Calculated properties

According to HSE06 hybrid DFT, MgPb3S2Se2 (space group R3m) has a calculated bandgap energy of 0.77 eV.

According to vdW-DF-C09, Fe3IrN (space group Pm-3m) (remark: doubtful: it includes the strain energy of another functional's geometry) has a heat of formation of -0.18 eV per atom.

At the r2SCAN meta-GGA level, ordered Ba0.5Ca0.5Mn2As2 (space group Pm) (remark: not the ground state; doubtful) shows an average volume per atom of 22.1 Å3/atom.

According to PET-OMAD-S (machine-learned potential), Sn8Ge3Si5 (space group Pm) has an average volume per atom of 27.1 Å3/atom.

At the r2SCAN meta-GGA level, Sn2GeSiO8 (space group I-4) (on the lattice of Ti2GeSiO8) shows a calculated minimum direct band gap of 3.513 eV.

According to HSE06 hybrid DFT, Al2Te3 (space group I41md) has a lowest photon energy hν with α ≥ 10 μm⁻¹ of 3.347 eV, a R(589 nm) of 23.17 %, a RI at 589 nm of 2.856, a k at 589 nm of 0.000, a RI at 193 nm of 1.718 and a k at 193 nm of 2.407.

According to r2SCAN meta-GGA, Bi2Se3 (space group P31c) (ε_biax = +2% in the (10-10) plane) has an average volume per atom of 31.7 Å3/atom. Experimentally, unstrained Bi2Se3 (R-3m) has a volume of 28.38 Å³/atom (diffraction).

According to SevenNet-l3i5 (machine-learned potential), Ga2LiSc2 (space group P4/mbm) (remark: doubtful: it relaxed to a cell whose proportions differ from the given one's by over 8%) has a bulk modulus K of 63 GPa.

At the SevenNet-0 (machine-learned potential) level, Zn2SrO3 (space group Immm) shows a lowest optical-branch frequency at the BZ center (negative for an imaginary mode) of 92.70 cm-1.

At the PBEsol0 level, SnPb7Se8 (space group Fm-3m) shows a calculated minimum direct band gap of 0.844 eV.

At the HSE06 hybrid DFT level, GaFeMnMo (space group F-43m) shows an electronic DOS in a window of about ±0.2 eV centered on the Fermi energy of 0.043 states/eV per atom.

According to r2SCAN meta-GGA, InLi2Ce (space group P4/mmm) has a calculated bandgap energy of 0.00 eV.

At the DFT (PBEsol) level, Mo8Ni2Ta (space group C2/m) shows a lowest optical-branch frequency at the BZ center (negative for an imaginary mode) of 104.6 cm-1.

At the DFT-LDA level, Ni2PtGe4 (space group R-3m) shows an average volume per atom of 14.7 Å3/atom.

According to DFT (PBEsol), Ag2MgSiS4 (space group Pmn21) has an electron effective mass of 0.22 m_0.

According to DFT (PBEsol), ordered In0.75Ga0.25P0.75Sb0.25 (space group Cm) (under uniaxial strain of +1.5% in the [010] direction) has an average volume per atom of 26.2 Å3/atom.